First-principles data

hexagonal Al2TeSe [P63mc], P_Se center, 1 out of 8 by DFT (LDA) (remark: doubtful: the moment doesn't fit the electron count, so bands are partly filled on this k-mesh) => net spin magnetic moment per cell 0.555 μB, largest local magnetic moment (spin contribution) 0.046 μB
trigonal CoMnS2 [P-3m1], (10-10) surface plane, 8.5 Å thin film by DFT-PBEsol => net spin moment 0.54 μ_B/atom
tetragonal AgLaOS [P4/nmm], (100) surface plane, 12.3 Å thin film by DFT-PBE => conduction band minimum below the vacuum level 2.89 eV
CuAl2 [Cmmm], (010) surface, 11.6 Å film by DFT-PBEsol => electron work function 4.50 eV
orthorhombic TiHfSi2 [Pmc21] by RPBE (remark: doubtful: it includes the strain energy of another functional's geometry) => formation energy -0.75 eV atom⁻¹
tetragonal In4NaK3Te8 [P422] by DFT-PBEsol => formation energy -0.64 eV atom⁻¹
wurtzite AlP [P63mc], (10-10) surface, 13.5 Å film by DFT-PBE => valence band maximum below the vacuum level 5.68 eV
rhombohedral AlInAsSb [R3m], neutral V_As center, simulation box of 28 atoms by DFT-r2SCAN => average outward displacement of the defect's nearest neighbors 0.001 angstrom, largest atomic shift in the host crystal 1.617 angstrom
γ-TiAl [P4/mmm], (110) surface, 8.0 Å film by DFT-PBEsol => N(E) within ~0.2 eV of EF 1.114 states/eV per atom
hexagonal TaC [P63mc], neutral Ta_i center, simulation box of 32 atoms by DFT (LDA) => N(E) within ~0.4 eV of EF 0.403 states/eV per atom
BiSbSeTe2 [R3m], sheet, 2 layers by HSE06@PBE (remark: doubtful) => conduction band minimum below the vacuum level 4.05 eV
monoclinic Al3Zr [C2/m] by DFT-PBE => lattice constant a 5.675 angstrom, cell length b 5.676 angstrom, cell parameter along the c axis 9.129 angstrom
CuPt-ordered In2PAs, (11-20) surface plane, 8.5 Å thin film by DFT-PBE (remark: doubtful: it includes the strain energy of another functional's geometry) => γ_surf 0.49 J/m^2
MnPtSb [F-43m], Ge substituting for Sb, 1 in 8 by LAK => N(E) within ~0.4 eV of EF 0.329 states/eV per atom, near-EF spin polarization 40.18 %, net spin magnetic moment per cell 32.6 μB, largest local magnetic moment (spin contribution) 4.200 μB
antifluorite Rb2S by PBE+D4 (remark: doubtful: it includes the strain energy of another functional's geometry) => formation energy -1.06 eV atom⁻¹; vs lab value: formation enthalpy -83.2 kcal/mol, or -1.2 eV/atom (298 K)
zinc-blende ZnS, I_S center, 1 out of 16 by DFT-PBEsol => ΔE_sub 2.47 eV
tetragonal Ga2SbP [P-4m2] by DFT-PBE => density 4.820 g/cm^3, average nearest-neighbor distance 2.496 angstrom, average bond length from P to its 4 closest atoms 2.451 angstrom, average bond length from Sb to its 4 closest atoms 2.631 angstrom
LiLaTiO4 [P4/nmm], (100) surface, 7.5 Å film by DFT-r2SCAN => conduction band minimum below the vacuum level 1.95 eV
wurtzite GaN [P63mc] by SCAN => theoretical Eg^dir 2.002 eV; vs lab value: band gap 3.5 eV (wurtzite, 300 K)
Sc2AlIn3N6 [C2/m], (010) surface, 9.5 Å film by DFT-r2SCAN => valence band maximum below the vacuum level 4.09 eV
rhombohedral Zn3MgO4 [R-3m], (11-20) surface plane, 7.6 Å thin film by HSE03 (remark: doubtful: the step to a band edge, which was taken from another method's bands, may not hold here) => theoretical Eg^dir 1.516 eV; vs lab value: Zn3MgO4 (alloy, P63mc): band gap 3.83 eV (film, optical absorption)
tetragonal TiPbO3, neutral V_O center (1-fold site), simulation box of 30 atoms by DFT-PBE => average outward displacement of the defect's nearest neighbors 0.095 angstrom, largest atomic shift in the host crystal 0.095 angstrom
MgZnO2 [R-3m], (11-20) surface, 4.5 Å film by r²SCAN+D3(BJ)-ATM => valence band maximum below the vacuum level 4.54 eV
tetragonal Hf2GeSiO8 [I-4], neutral O_i center, 24-atom host supercell, chemical potentials taken from the elemental phases by DFT-PBE => formation enthalpy 2.52 eV
IrPtGeSi [Pmn21], (100) surface, 10.8 Å film by DFT (LDA) => N(E) within ~0.2 eV of EF 0.365 states/eV per atom
monoclinic SnHfS2Se2 [C2/m] by PBE+D3(BJ) => formation energy -0.91 eV atom⁻¹
ilmenite CdSnO3 [R-3], (0001) surface, 5.0 Å film by DFT-PBEsol => theoretical Eg^dir 2.015 eV; vs lab value: bulk CdSnO3 (ilmenite, R-3): band gap 3.07 eV
orthorhombic NbTaC2 [Pmm2] by DFT-PBEsol => N(E) within ~0.4 eV of EF 0.739 states/eV per atom
rhombohedral Pb2TeS [R-3m], Se_S center, biaxially strained by -1.5% in the (0001) plane ({111} in cubic notation), 14.3% replaced by selenium by DFT-PBE => lattice constant a 4.371 angstrom, cell parameter along the c axis 22.34 angstrom, ⟨d⟩ from the doped site to its 6 NNs 3.092 angstrom, per-atom volume change ΔV/V0 0.947 %
ZrTaN, (100) slab, ~8 Å thick, outermost Zr replaced by Al by DFT-PBE => electron work function 4.27 eV
rhombohedral GaInSeTe [R3m] by MACE-MPA-0+D3(BJ) (machine-learned potential) => elastic constant C44 14.29 GPa, polycrystalline Poisson's ratio ν (Hill average) 0.242
hexagonal LiC6 [P6/mmm] by DFT-PBEsol => N(E) within ~0.2 eV of EF 0.156 states/eV per atom